First-principles data

LDA run on AuAsS₂ (space group Cm) finished: DOS within ~0.2 eV of EF = 0.109 states/eV per atom
PBEsol run on Ti₄RuPd (space group P4/mmm) finished: lowest ω_opt(Γ) (< 0 if imaginary) = 105.3 cm-1
r²SCAN run on CaRuIrSi₂ (space group I-4m2) finished: phonon-limited in-plane resistivity ρab at 300 K = 29.07 micro-ohm cm, ρc (phonon-limited, 300 K) = 19.37 micro-ohm cm, EPC constant λ = 0.347, conduction-electron mean free path at 300 K = 6.759 nm
PBEsol run on Zn4TaNbN6 (space group Cm) finished: volume per atom = 12.4 A^3/atom
LDA run on Ti₄PAsBiSb (space group P2/m), (001) in-plane biaxial strain of +1.5% finished: DOS within ~0.2 eV of EF = 0.666 states/eV per atom
LDA run on Hg2Ga2S3Te (space group P3m1), at 1 GPa (remark: without LO-TO splitting) finished: highest Γ-point phonon frequency = 258 cm-1
HSE06 run on MgCN2 (space group R-3m) finished: computed smallest valence-to-conduction band gap at the same k-point = 5.903 eV
PBEsol run on TiVN (space group P3m1) (remark: without LO-TO splitting) finished: highest Γ-point phonon frequency = 612 cm-1
PBEsol run on Ba₂TiPdO₆ (space group Fm-3m) (remark: doubtful) finished: effective mass of electrons = 0.36 m0
SevenNet-0 (machine-learned potential) run on La₂GaAl₂Ge (space group P-6m2), (0001) in-plane biaxial strain of -0.5% finished: lowest ω_opt(Γ) (< 0 if imaginary) = 54.31 cm-1
r²SCAN run on KMgN₃O₆ (space group R3) finished: E_form = -0.94 eV/atom
SCAN+rVV10 run on VTaRh₆ (space group P4/mmm) (remark: doubtful: it includes the strain energy of another functional's geometry) finished: E_form = -0.55 eV/atom
SCAN run on zinc-blende CdSe (space group F-43m) finished: effective mass of electrons = 0.09 m0; vs observed: CdSe (F-43m): electron mass 0.119 m_e (film, doped, 10.5 nm, 4.2 K, cyclotron resonance)
SOGGA11 run on Al₆P₅As (space group P-4m2), -1.6% uniaxial strain parallel to [001] finished: volume per atom = 20.7 A^3/atom
HISS run on Cu₂SnGeO₆ (space group Pmm2) (remark: not the ground state) finished: highest spin moment of any atom = 0.802 Bohr magnetons
HSE06 run on TiTaVC2 (space group C2) finished: DOS within ~0.4 eV of EF = 0.320 states/eV per atom, enthalpy of mixing ΔH_mix from the Immm end members TiTa₂C₂ and TiV₂C₂ = 47.93 meV atom⁻¹
SCAN+rVV10 run on MgAgZn (space group I4mm), cell parameters taken from MgRhZn finished: DOS within ~0.2 eV of EF = 0.217 states/eV per atom, mean Fermi velocity ⟨vF⟩ = 11.62 10⁵ m/s
HSE06+D3 run on C₂F₄ (space group P2₁/c), at a pressure of 3 GPa (remark: without LO-TO splitting) finished: highest Γ-point phonon frequency = 1971 cm-1
PET-MAD-S 1.6 (machine-learned potential) run on KBe2BO3F2 (space group R32), -0.75% biaxial strain in the (10-10) plane finished: volume per atom = 11.5 A^3/atom; vs observed: unstrained KBe2BO3F2 (R32): volume 11.78 Å³/atom (diffraction)
r²SCAN run on WMoRu₃Ir₃ (space group Amm2) finished: bulk resistivity at room temperature = 11.3 micro-ohm cm
r²SCAN run on K₃LiO₂ (space group Ibam) finished: computed band gap Eg = 2.32 eV
PET-OMat-S (machine-learned potential) run on MgAu₂Al (space group P4/mmm) finished: C44 = 38.67 GPa, polycrystalline Poisson's ratio ν (Hill average) = 0.382, isotropic aggregate VP = 3.410 km s⁻¹, transverse wave speed cT in a polycrystalline solid = 1.492 km s⁻¹, elastic Debye temperature θD = 194.0 K
PBEsol run on InSnSb (space group P3m1), -1.5% uniaxial strain along [0001] finished: lowest ω_opt(Γ) (< 0 if imaginary) = 86.74 cm-1
PBEsol run on CaAl₂O₄ (space group P2₁/m), +1.2% uniaxial strain parallel to [100] (remark: without LO-TO splitting) finished: highest Γ-point phonon frequency = 739 cm-1